First-principles data

| formula | symmetry | functional | remark | calculated bandgap energy [eV] | observed |
|---|---|---|---|---|---|
| Ca$_{3}$Se$_{5}$Sn$_{2}$ | No. 139 | HSE06 | - | 0.41 | - |
| Ga$_{3}$InN$_{4}$ | No. 31 | HSE06 | - | 2.33 | In0.25Ga0.75N (alloy, wurtzite, P63mc): band gap 2.71 eV (film, spectroscopic ellipsometry) |
| MgNi$_{2}$Tb$_{2}$ | No. 127 | r2SCAN | 4f levels left out | 0.00 | - |
| GeSc$_{5}$Se$_{5}$ | No. 12 | r2SCAN | - | 0.00 | - |
| C$_{5}$Hf$_{3}$Ta$_{2}$ | No. 166 | r2SCAN | - | 0.00 | - |
| ErPd3Ge2 | C2/m | r2SCAN | 4f levels left out | 0.00 | - |
| CsNb$_{3}$O$_{8}$ | No. 63 | HSE06 | - | 4.13 | - |
| Al$_{2}$CHg$_{3}$ | No. 194 | r2SCAN | - | 0.00 | - |
| AlGe$_{2}$Se$_{6}$ | No. 21 | r2SCAN+rVV10 | - | 0.00 | - |
| GdLiSe$_{2}$ | No. 166 | r2SCAN+rVV10 | - | 1.89 | - |
| SnSO4 | I41/amd | HSE06 | - | 5.24 | - |
| Rb3Rh2I9 | P63/mmc | HSE06 | - | 1.65 | - |
| CaInLiPt | No. 216 | HSE06 | - | 0.00 | - |
| GeNi$_{6}$Se$_{2}$ | No. 189 | HSE06 | - | 0.00 | - |
| N$_{2}$TaZr$_{3}$ | No. 63 | r2SCAN | - | 0.00 | - |
| Ag$_{8}$Al$_{7}$LaO$_{16}$ | No. 166 | r2SCAN | - | 1.75 | - |
| stannous tungstate (SnWO$_{4}$) | No. 14 | r2SCAN | - | 2.46 | SnWO4 (β, P213): band gap 2.7 eV (approximate) |
| Ac$_{4}$O$_{12}$Ti$_{3}$ | No. 148 | HSE06 | - | 4.59 | - |
| F$_{12}$HgSb$_{2}$ | No. 148 | HSE06 | - | 5.16 | - |
| HfOsSnTa | No. 129 | r2SCAN | - | 0.00 | - |
| SrCeGd11Cu3O24 | P-1 | HSE06 | - | 2.16 | - |
| Ge$_{3}$O$_{8}$Si | No. 154 | HSE06 | - | 5.86 | - |
| CaHfO$_{8}$Ta$_{2}$ | No. 15 | HSE06 | - | 5.84 | - |
| Ca$_{2}$O$_{4}$Ti | No. 227 | HSE06 | - | 5.69 | - |